According to Stillinger-Weber (force field), CdHg4S5 (R3m) has a V/N of 25.1 Å³ per atom.
According to r²SCAN, Al2PAs (Cm) has a V/N of 21.7 Å³ per atom.
According to SevenNet-0 (machine-learned potential), CsPbF3 (Amm2) has a V/N of 23.1 Å³ per atom. Experimentally, CsPbF3 (Pm-3m) has a volume of 22.12 Å³/atom (diffraction).
According to GGA-PBEsol, In2BP2As (I-4m2) has a V/N of 20.8 Å³ per atom.
At the GGA-PBE level, SrLuCuS3 (Cmcm) (-1.5% (001) biaxial strain) shows a V/N of 20.9 Å³ per atom. When unstrained SrLuCuS3 (Cmcm) is measured, the volume is 21.15 Å³/atom (298 K, diffraction).
At the SevenNet-l3i5 (machine-learned potential) level, CaMnTe2 (C2/m) (-1.5% [010] uniaxial strain) shows a V/N of 28.8 Å³ per atom.
At the GGA-PBE level, LiCaCu4 (Cmmm) shows a V/N of 16.2 Å³ per atom.
At the SevenNet-0 (machine-learned potential) level, GeGa2Te4 (I-4m2) shows a V/N of 28.8 Å³ per atom.
At the PET-OMAD-S (machine-learned potential) level, Ta4WVC6 (P3m1) shows a V/N of 10.5 Å³ per atom.
According to PBE+D3(BJ), AlB5P6 (Amm2) (pressurized to 3 GPa) has a V/N of 15.0 Å³ per atom.
According to SevenNet-0 (machine-learned potential), rock-salt SrO has a V/N of 17.7 Å³ per atom. In experiments on SrO (Fm-3m), the volume is 14.99 Å³/atom (diffraction).
At the SevenNet-0+D3(BJ) (machine-learned potential) level, ZrHf2SiO8 (Pm) shows a V/N of 11.4 Å³ per atom.